| formula | space group | system | expt. | functional | remark | result |
|---|---|---|---|---|---|---|
| Ta3Ru | Pm-3n, cubic | in the unit cell of Mo3Ru | - | WC | - | density of electronic states g(E) within roughly 0.2 eV on either side of the Fermi level 0.598 states/eV per atom |
| Mn2CoIn | F-43m, cubic | -1.5% (111) biaxial strain | - | PBEsol | not the ground state | density of electronic states g(E) within roughly 0.2 eV on either side of the Fermi level 0.997 states/eV per atom; Fermi velocity averaged over the Fermi surface 2.387 10⁵ m/s; spin polarization ratio near the Fermi energy -43.16 %; largest local spin magnetic moment μ_spin 3.284 μB; energy relative to the unstrained structure 5.067 meV per atom; direction-averaged in-plane stress σ_ip (positive for tension) -3.705 GPa |
| NbW3RuC5 | P3m1, trigonal | - | - | HISS | - | density of electronic states g(E) within roughly 0.2 eV on either side of the Fermi level 0.181 states/eV per atom |
| CaPd2Zn2 | I4/mmm | - | - | LDA | - | density of electronic states g(E) within roughly 0.2 eV on either side of the Fermi level 0.354 states/eV per atom |
| Ti2NbSi2 | P4/mbm | +3% uniaxial strain along [110] | - | PBEsol | - | density of electronic states g(E) within roughly 0.2 eV on either side of the Fermi level 0.465 states/eV per atom; energy relative to the unstrained structure 11.38 meV per atom; uniaxial stress σ (positive in tension) 7.831 GPa |
| Co3AgC | Pm-3m, cubic | - | - | HSE06 | - | density of electronic states g(E) within roughly 0.2 eV on either side of the Fermi level 0.130 states/eV per atom; spin polarization ratio near the Fermi energy 20.53 %; largest local spin magnetic moment μ_spin 2.032 μB |
| CdRhPdZn | F-43m | on the lattice of MgRhPdZn | - | rSCAN | - | density of electronic states g(E) within roughly 0.2 eV on either side of the Fermi level 0.195 states/eV per atom; Fermi velocity averaged over the Fermi surface 8.869 10⁵ m/s |
| D03 Fe3Ge | - | -1.2% uniaxial strain parallel to [111] | unstrained Fe3Ge (Pm-3m): ordered moment = 2.2 μB (for Fe, by magnetisation measurements) | PBEsol+SOC | - | density of electronic states g(E) within roughly 0.2 eV on either side of the Fermi level 0.864 states/eV per atom; largest local spin magnetic moment μ_spin 2.541 μB; maximum absolute site-resolved orbital moment m_orb 0.050 μB |